First-principles data

Crystal  Space group  Case  Theory  Calculated band-gap energy [eV]  experimental value
Ba3Cl2IP3Sr3  Cm, #8  (001)-plane biaxial strain: -3.6%  HSE12  2.2  -
AsGa6N5  P31m, #157  -  HISS  2.8  -
MgNb2Ti  P4/mmm, #123  -  HISS+SOC  0.0  -
AgSn2  P63/mmc, #194  -  HSE06 hybrid DFT  0.0  -
AlPS2SeTe  P1, #1  1/1 superlattice  DD-RSH-CAM  2.4  -
AlInPSb  Pmm2, #25  (001)-plane biaxial strain: -1%  HSE06 hybrid DFT  0.9  -
LaScRh  P4/nmm  -  HSE06 hybrid DFT  0.0  -
CuLi5O4  C2/m, #12  -  HSE12s  3.1  -
zinc selenate (ZnSeO4)  I41/a, #88  -  rVV10  1.8  -
Hg4S3Se3Zn2  P1, #1  fixed Cd2Hg4Se3S3 cell  HISS+SOC  1.0  -
HfSe3TeZr  P3m1, #156  ε_[1-100] = -0.75%, uniaxial  HSE06+D3(BJ)  0.0  -
GeSi3  Cmcm, #63  -  HSE06 hybrid DFT  1.1  -
AsCs2F6Rb  Fm-3m, #225  ε_[110] = -0.8%, uniaxial  DFT-LDA  4.3  -
CdO4Zn3  P-43m, #215  fixed MgZn3O4 cell  WC  0.3  CdO4Zn3 (alloy, P63mc): band gap = 2.46 eV (film, near-band-edge luminescence)
AgAuCaIn  F-43m, #216  -  LDA (VWN)  0.0  -
AlGa2InSb4  C2/m, #12  -  r2SCAN meta-GGA  0.0  -
PtS2Se4Zr2  P3m1, #156  -  HISS  1.0  -
I3Te  Cm, #8  fixed TeBr3 cell  HSE06+D3  1.7  -
Al2As2GaP  I-4m2, #119  ε_[001] = -1%, uniaxial  DD-r2SCANH  2.2  -
tin dioxide (SnO2)  C2/m, #12  -  HSEsol  3.4  SnO2 (P42/mnm): band gap = 3.6 eV (n-type)
As2SSe2  R-3m, #166  (0001)-plane biaxial strain: -1.5%  LAK  0.8  unstrained As2SSe2 (amorphous): optical gap = 1.94 eV
YZr2Au  P4mm  -  HISS+SOC  0.0  -
niobium (Nb)  Fddd, #70  (010)-plane biaxial strain: -0.75%  WC  0.0  unstrained Nb (Im-3m): band gap = 0 eV (a metal, no gap)
Al2GaN2P  Cm, #8  -  DFT (PBEsol)  0.0  -
Mg2STe4Zn3  R3m, #160  fixed Cd3Mg2STe4 cell  HSE06 hybrid DFT  1.2  -
tetragonal yttrium niobate  -  -  HSE06 hybrid DFT  5.6  YNbO4 (C2/c): optical gap = 4.4 eV (luminescence excitation spectrum)
Mo3Rh  Pm-3n  on the lattice of Nb3Rh  DFT (PBEsol)  0.0  -
MgTlO6I  P312  at 8 GPa  HSE06 hybrid DFT  2.5  -
GeSn  F-43m, #216  (110)-plane biaxial strain: -0.75%  HSE06 hybrid DFT  0.0  -
Hg2PbS4Zn  R3m, #160  -  HISS+SOC  1.5  -
Li4CuNBrCl  Imm2  -  DSH  3.9  -
B2Ti3  P4/mbm, #127  -  HISS  0.0  -